First-principles data

| compound | symmetry | functional | atomic volume [Å^3/atom] | experimental value |
|---|---|---|---|---|
| WMo₃ | Cmmm, no. 65 | DFT-PBE | 15.9 | - |
| CdSnAsP | I2₁2₁2₁, no. 24 | PET-OMAD-S (machine-learned potential) | 26.5 | - |
| Al₅PAs₃Sb | Imm2, no. 44 | MACE-MPA-0 (machine-learned potential) | 23.9 | - |
| molybdenum monoboride (MoB) | I4₁/amd, no. 141 | DFT-PBEsol | 10.2 | volume 10.23 Å³/atom (diffraction) |
| CaF2-type platinum dialuminide | - | revPBE | 17.9 | volume 17.20 Å³/atom (diffraction) |
| Ti2CuAl | Pmmm | PET-OMat-S (machine-learned potential) | 15.2 | - |
| Ga₂CO | R3m, no. 160 | DFT-PBEsol | 12.3 | - |
| Ca₄PSbO | I4mm, no. 107 | DFT (LDA) | 22.4 | - |
| Ca₃CdC₄O₁₂ | P1̄, no. 2 | MACE-MPA-0 (machine-learned potential) | 12.8 | - |
| 3R-molybdenum diselenide | - | rev-vdW-DF2 | 20.5 | - |
| Ba₃Zr₂SnO₉ | Cmmm, no. 65 | DFT-PBE | 14.9 | - |
| Y₃In₃Ga₂N₈ | Cm, no. 8 | DFT-r2SCAN | 12.8 | - |
| Pb4SSeTe2 | Pmm2 | DFT-PBE | 31.9 | - |
| MnCoP | Pnma | DFT-PBEsol | 10.8 | volume 11.64 Å³/atom (diffraction) |
| SiGeO₄ | Cmmm, no. 65 | SevenNet-0 (machine-learned potential) | 8.9 | - |
| zinc-blende cadmium telluride | F4̄3m, no. 216 | MACE-MPA-0 (machine-learned potential) | 36.8 | volume 34.01 Å³/atom (diffraction) |
| Ru₂GeSi | P2₁, no. 4 | DFT-PBEsol | 13.5 | - |
| V₃MoO₆ | R3, no. 146 | PET-OMat-S (machine-learned potential) | 11.2 | - |
| K4Bi2O5 | Amm2 | DFT-PBE | 23.1 | - |
| InGaMgO₄ | R3m, no. 160 | DFT-PBEsol | 11.7 | - |
| Ru₃Pt | Imm2, no. 44 | DFT-r2SCAN | 13.9 | - |
| InGaAlAs3 | P3m1 | SevenNet-0 (machine-learned potential) | 25.6 | - |
| Cu₃In₂AlO₆ | C2/m, no. 12 | DFT-PBEsol | 12.4 | - |
| zinc-blende gallium arsenide | F4̄3m, no. 216 | RPBE | 24.5 | volume 22.59 Å³/atom (diffraction) |